DFT results

According to DFT (PBEsol), ordered Sn0.125Si0.375Ge0.5 in P-43m has a mean atomic volume of 22.8 Å3/atom.
According to r2SCAN+SOC, bismuth antimonate in Cmmm ((001) plane strained biaxially by +0.8%) (remark: doubtful) has an electron effective mass of 0.70 m_e.
At the DFT (PBE) level, GeHf2N4 in Pm shows an avg. NN distance at the Hf site (4 neighbors) of 2.054 Å.
At the PET-MAD-S 1.6 (machine-learned potential) level, NbMoN2 in P-3m1 ((10-10) plane strained biaxially by +2%) shows a mean atomic volume of 10.7 Å3/atom.
At the DFT (PBEsol) level, Hf2NiCu in Amm2 ((010) plane strained biaxially by +0.8%) shows a mean atomic volume of 16.2 Å3/atom.
According to r2SCAN meta-GGA, RhNi5Al6 in P4/mmm has a mean atomic volume of 12.0 Å3/atom.
According to DFT-LDA, TiAuCu2 in P4/mmm ((001) plane strained biaxially by -3%) has a magnetic moment of 0.00 Bohr magnetons per atom.
At the DFT (PBE) level, LaCr2P2 in Pmmn shows a mean atomic volume of 17.8 Å3/atom.
According to r2SCAN meta-GGA, Ga3AsSb2 in P3m1 ((0001) plane strained biaxially by +3%) has a unit-cell edge length a of 4.361 Å, a length of lattice vector c of 10.23 Å, a mass per unit volume of 5.198 g/cm3, a mean NN distance of 2.584 Å, a minimum first-shell distance around As of 2.462 Å and a longest As bond length in the first coordination shell of 2.615 Å.
At the SevenNet-0 (machine-learned potential) level, NiAgCuAl in F-43m shows a formation energy from the elements of -0.16 eV atom⁻¹.
At the DFT (PBEsol) level, LiPd in P-6m2 (+1.5% biaxial strain in the (10-10) plane) (remark: without LO-TO splitting) shows a highest phonon wavenumber at q = 0 (without LO–TO splitting) of 394 cm^-1.
At the DFT (PBE) level, magnesium metastannate in I4/mcm shows a mass per unit volume of 5.181 g/cm3, a mean NN distance of 2.096 Å, a unit-cell edge length a of 5.565 Å, a length of lattice vector c of 7.909 Å and an avg. NN distance at the Sn site (6 neighbors) of 2.053 Å.
At the GFN1-xTB (tight binding) level, Co2PtNiSi4 in Pm (-1% biaxial strain in the (001) plane) (remark: doubtful: it relaxed to a cell whose proportions differ from the given one's by over 8%) shows a mean atomic volume of 13.6 Å3/atom.
At the DFT (PBE) level, Tl6TeO6 in R-3 shows an electron effective mass of 0.46 m_e.
According to DFT (PBE), ordered Hf0.5Zr0.5O2 in Pmmn (strained +6.75% in shear between [100] and [001]) has a theoretical band gap Eg of 4.24 eV.
At the revPBE level, TiBiFe2O6 in R3 shows a magnetic moment of 0.02 Bohr magnetons per atom.
According to DFT (PBE), ordered Nb0.5Ta0.5N in P-3m1 has a mass per unit volume of 11.48 g/cm3, a mean NN distance of 2.233 Å, a unit-cell edge length a of 2.927 Å, a length of lattice vector c of 5.886 Å and an avg. NN distance at the Nb site (6 neighbors) of 2.258 Å.
At the r2SCAN meta-GGA level, Pb2ZrSnO6 in Pmm2 (ε_[100] = -0.75%, uniaxial) shows a unit-cell edge length a of 4.106 Å, a length of lattice vector b of 5.834 Å, a length of lattice vector c of 5.924 Å, a mass per unit volume of 8.429 g/cm3, a mean NN distance of 2.108 Å and a minimum first-shell distance around Zr of 2.035 Å.
At the DFT-LDA level, SnSeTe in P-6m2 (using the MoSeTe cell parameters) shows an electronic density of states near the Fermi level (within about 0.2 eV) of 0.648 states/eV per atom.
According to DFT (PBEsol), Co6GeSi5 in Pmm2 (-2.25% uniaxial strain along [001]) has a magnetic moment of 0.20 Bohr magnetons per atom.
According to PET-OMat-S (machine-learned potential), gold in I4/mmm (remark: doubtful: it relaxed to a cell whose proportions differ from the given one's by over 8%) has an incompressibility of 138 GPa. In the lab, Au (Fm-3m) shows a bulk modulus of 167 GPa.
At the HSE06@PBE level, orthorhombic antimony(III) selenide ((100) plane strained biaxially by -1.5%) shows a theoretical min. direct gap of 1.343 eV. Measurements on unstrained Sb2Se3 (Pnma) find a smallest direct gap of 1.22 eV.
According to PET-MAD-S 1.6 (machine-learned potential), HfMgZn4 in Pmma ((001) plane strained biaxially by +0.75%) has a strain energy Es of 0.896 meV/atom and an average in-plane stress (tensile positive) of 1.163 GPa.
According to r2SCAN+rVV10, hcp La in P63/mmc has a mean atomic volume of 37.1 Å3/atom. Experiment gives La (Fm-3m) a volume of 37.03 Å³/atom (diffraction).
At the DFT (PBE) level, Mg4Zn3O7 in R-3m (+1.2% biaxial strain in the (0001) plane) shows an electron effective mass of 0.32 m_e.
At the DFT (PBE) level, elemental antimony in Pm-3m shows a mass per unit volume of 6.777 g/cm3, a mean NN distance of 3.102 Å, a unit-cell edge length a of 3.102 Å and an avg. NN distance at the Sb site (6 neighbors) of 3.102 Å. Experimentally, Sb (Pm-3m) has a = 3.16 Å (diffraction). Experimentally, Sb (phase not stated) has a density of 6.691 g/cm³ (298 K, compressed).
At the PET-MAD-S 1.6 (machine-learned potential) level, Hf4NbN5 in I4/mmm shows an incompressibility of 232 GPa.
According to DFT (PBE), HfPb5C3Ge3 in P3m1 has an electronic density of states near the Fermi level (within about 0.4 eV) of 0.479 states/eV per atom.
At the DFT (PBE) level, Pd2NiB3 in Cmcm (ε_[010] = +2%, uniaxial) shows an electronic density of states near the Fermi level (within about 0.4 eV) of 0.311 states/eV per atom.
According to HSE06@PBE, MgPbO2 in P4mm (using the MgSnO2 cell parameters) has a theoretical band gap Eg of 2.91 eV.
According to vdW-DF2, ruthenium oxide in P42/mnm has an electronic density of states near the Fermi level (within about 0.2 eV) of 0.585 states/eV per atom.
According to DFT (PBEsol), NaNbO3 in R3m has a lowest ω_opt(Γ) (< 0 if imaginary) of 86.92 cm^-1.